Calculations on a 2D slab of VSnS₄ (uniaxially strained in-plane by -2%, normal to a shortest lattice vector) with PBEsol yield a net magnetic moment of 0.11 μB/atom.
Calculations on bcc Fe [Im-3m, No. 229] with PBEsol yield a net magnetic moment of 2.16 μB/atom. Experimentally, Fe (Im-3m) has a saturation moment per atom of 2.2 μB (bcc).
With PBEsol, we obtain for Re3Mn3In2C2 [P-4m2] (-4.5% biaxial strain in the (001) plane) (remark: not the ground state) a net magnetic moment of 0.60 μB/atom.
With LDA, we obtain for AgCuMn2As2 [Pm] a net magnetic moment of 0.00 μB/atom.